First-principles data

Within SevenNet-l3i5 (machine-learned potential), vysotskite (palladium sulfide) is found to have an atomic volume of 17.8 Å³ per atom. In experiments on PdS (P42/m), the volume is 17.07 Å³/atom (diffraction).
Within r2SCAN+D3(BJ), alpha-nitrogen [No. 205] (remark: doubtful: two programs disagree under rev-vdW-DF2) is found to have an atomic volume of 19.7 Å³ per atom.
Within HSE06+D3(BJ), triclinic C38H40Cl6N6O2S2 [No. 2] (at 2 GPa) (remark: doubtful: the cell isn't fully relaxed) is found to have an atomic volume of 9.5 Å³ per atom. In the lab, C38H40Cl6N6O2S2 (P-1) at ambient pressure shows a volume of 11.05 Å³/atom (173 K, diffraction).
monoclinic PbSn4SiN2 [No. 10] was studied in PBEsol, where its atomic volume equals 19.5 Å³ per atom.
Within r2SCAN, A15 Ti3Ir [Pm-3n] (+1.5% uniaxial strain along [110]) is found to have an atomic volume of 15.6 Å³ per atom. In the lab, unstrained Ti3Ir (Pm-3n) shows a volume of 15.71 Å³/atom (diffraction).
Within PBEsol, triclinic AlZn2NaSe4 [No. 1] is found to have an atomic volume of 24.2 Å³ per atom.
Within r2SCAN, triclinic ordered RuPSe0.5S0.5 [No. 2] (P-1 order with 64% unlike pairs) is found to have an atomic volume of 15.7 Å³ per atom.
ZrW2HfC4 [C2/m] was studied in r2SCAN, where its atomic volume equals 11.4 Å³ per atom.
trigonal HfW2O8 (hafnium tungstate) [No. 164] was studied in r2SCAN+D3(BJ), where its atomic volume equals 15.8 Å³ per atom.
tetragonal Hg2MgS2Se [No. 107] was studied in PBEsol, where its atomic volume equals 20.7 Å³ per atom.
Within r2SCAN+rVV10, tetragonal WHfN [No. 129] is found to have an atomic volume of 13.1 Å³ per atom.
monoclinic CdPbSSe [No. 10] was studied in PET-OMAD-S (machine-learned potential), where its atomic volume equals 24.1 Å³ per atom.
tetragonal Co4TiGe3 [No. 139] (-2.4% biaxial strain in the (001) plane) was studied in PBEsol, where its atomic volume equals 11.9 Å³ per atom.
monoclinic ordered Rb2Cd0.5Zn0.5Sn [No. 12] was studied in r2SCAN, where its atomic volume equals 40.6 Å³ per atom.
rhombohedral ordered Cs1.5K1.5As [No. 166] was studied in HSE06, where its atomic volume equals 52.8 Å³ per atom.
Within PBEsol, VRu4Ge3 [I4/mmm] is found to have an atomic volume of 13.4 Å³ per atom.